compound	symmetry	system	method	remark	calculated band gap [eV]	expt.
RuNi<sub>3</sub>Pt<sub>2</sub>	Amm2	-	PBEsol	-	0.0	-
SrNi<sub>2</sub>Si<sub>2</sub>N (100)	I4/mmm	thickness t = 9.5 Å	r2SCAN	-	0.0	-
CaMg<sub>2</sub>Cu<sub>2</sub> (100)	I4/mmm	thickness t = 4.2 Å	HSE06	-	0.0	-
Nb<sub>4</sub>RhPt<sub>3</sub>	P4/mmm	-	r2SCAN+SOC	-	0.0	-
alpha-Li<sub>2</sub>O (311)	-	thickness t = 13.8 Å	HSE06	-	4.0	bulk Li2O (Fm-3m): optical gap 6.6 eV (optical absorption)
In<sub>2</sub>GaPSb<sub>2</sub>	P3m1	-	WC	-	0.0	-
BeZnMg6S8	Amm2	-	evGW0@PBEsol	-	5.0	-
Ni<sub>6</sub>Zn<sub>2</sub>C (111)	Fm-3m	thickness t = 8.3 Å	PBEsol+DMFT	-	0.0	-
Ba5Zn3Cd3	P-6m2	-	optB86b-vdW	-	0.0	-
Pd<sub>2</sub>ZnIn<sub>2</sub> (100)	P4/mbm	thickness t = 6.9 Å	HSE06	-	0.0	-
Sc4RhGa3	-	(110) film, about 9 Å thick, with Al for the outermost Ga	HSE12s	-	0.0	-
FeF<sub>2</sub> (110)	C2/m	thickness t = 9.2 Å	HSE06	not the ground state	2.6	-